Calculated properties

According to r2SCAN meta-GGA, tetragonal In2Ni3Ti in P4/mmm has a mean atomic volume of 15 Å3/atom.
According to rev-vdW-DF2, cubic AlCoRhZr in F-43m (remark: not the ground state) has a mean atomic volume of 15 Å3/atom.
According to HISS, γ′-trinickel aluminide in Pm-3m (+3.6% biaxial strain in the (110) plane) has a mean atomic volume of 12 Å3/atom.
At the HSE06 hybrid DFT level, orthorhombic Al4InPAs4 in Imm2 shows a mean atomic volume of 23 Å3/atom.
At the r2SCAN meta-GGA level, cubic KRbSe in F-43m shows a mean atomic volume of 41 Å3/atom.
At the r2SCAN+D4 level, B2 potassium hydride shows a mean atomic volume of 19 Å3/atom. In experiments on KH (Fm-3m), the volume is 23.15 Å³/atom (diffraction).
According to r2SCAN meta-GGA, HfZrB4 in P6/mmm has a mean atomic volume of 10 Å3/atom.
According to r2SCAN meta-GGA, tetragonal Ti2CaSrN4 in P4mm has a mean atomic volume of 14 Å3/atom.
At the PET-MAD-S 1.6 (machine-learned potential) level, rhombohedral WY6O12 in R-3 (-3% biaxial strain in the (11-20) plane) shows a mean atomic volume of 13 Å3/atom. Experiment gives unstrained WY6O12 (R-3) a volume of 13.48 Å³/atom (diffraction).
At the SCAN+rVV10 level, tetragonal Ga3AgAs2Te2 in P-4m2 shows a mean atomic volume of 26 Å3/atom.
According to HISS, trigonal SnPb2Se2Te in P-3m1 (+1.5% biaxial strain in the (10-10) plane) has a mean atomic volume of 31 Å3/atom.
At the HSE06+D3 level, tetragonal silicon tetrabromide (SiBr4) in I-42m (at 1 GPa) shows a mean atomic volume of 32 Å3/atom. Experiment gives SiBr4 (P21/c) at ambient pressure a volume of 33.91 Å³/atom (147 K, diffraction).
According to SOGGA11, GaAlNP in P3m1 has a mean atomic volume of 15 Å3/atom.
According to MACE-MPA-0+D3(BJ) (machine-learned potential), orthorhombic Sc2Lu2S3O4 in Amm2 has a mean atomic volume of 15 Å3/atom.
According to DFT (PBEsol), orthorhombic GaY in Cmcm has a mean atomic volume of 23 Å3/atom. As measured, GaY (Cmcm) has a volume of 23.79 Å³/atom (diffraction).
At the HSE06+D3 level, trigonal AlHgSF in P3m1 shows a mean atomic volume of 24 Å3/atom.
At the PET-OMat-S (machine-learned potential) level, rhombohedral K4SeTe in R-3m shows a mean atomic volume of 43 Å3/atom.
At the HISS level, cubic calcium metagermanate perovskite shows a mean atomic volume of 10 Å3/atom. In experiments on CaGeO3 (Pnma), the volume is 10.32 Å³/atom (diffraction).
At the DFT-LDA level, rhombohedral InGeTe2 in R-3m shows a mean atomic volume of 27 Å3/atom.
According to HISS, tetragonal Al2CuTi in P4/mmm has a mean atomic volume of 14 Å3/atom.
At the r2SCAN+rVV10 level, ScAl2CNO in R-3m (+3% uniaxial strain along [11-20]) shows a mean atomic volume of 11 Å3/atom.
According to PET-OMAD-S (machine-learned potential), Cu2ZnSnSe4 in I-42m has a mean atomic volume of 23 Å3/atom. Experimentally, it has a volume of 22.93 Å³/atom (diffraction).
According to optB88-vdW, hexagonal hafnium disulfide (HfS2) in P6_3mc has a mean atomic volume of 22 Å3/atom.
According to CHGNet 0.3.0 (machine-learned potential), M'-type yttrium tantalate (+1% biaxial strain in the (100) plane) has a mean atomic volume of 13 Å3/atom. As measured, unstrained YTaO4 (P2/c) has a volume of 12.22 Å³/atom (diffraction).
According to DFT (PBEsol), cubic perovskite barium ruthenate in Pm-3m has a mean atomic volume of 13 Å3/atom. In the lab, BaRuO3 (R-3m) shows a volume of 13.78 Å³/atom (diffraction).
At the DFT (PBEsol) level, CdP2 in Pna21 (-2.4% biaxial strain in the (001) plane) shows a mean atomic volume of 22 Å3/atom. Experiment gives unstrained CdP2 (Pna21) a volume of 23.07 Å³/atom (diffraction).
At the r2SCAN+SOC level, trigonal KCs2At3 in P-3m1 shows a mean atomic volume of 58 Å3/atom.
At the r2SCAN meta-GGA level, cubic CdAg3 in Pm-3m shows a mean atomic volume of 18 Å3/atom.
At the PET-OMat-S (machine-learned potential) level, trigonal Ga6N5As in P31m shows a mean atomic volume of 13 Å3/atom.
At the r2SCAN+SOC level, PdAuZn in I4mm (+2.25% biaxial strain in the (001) plane) shows a mean atomic volume of 15 Å3/atom.
According to HSE12, tetragonal ZnPdSr2N in P4/mmm has a mean atomic volume of 22 Å3/atom.
According to optPBE-vdW, Pd8Zn in I4/mmm has a mean atomic volume of 15 Å3/atom.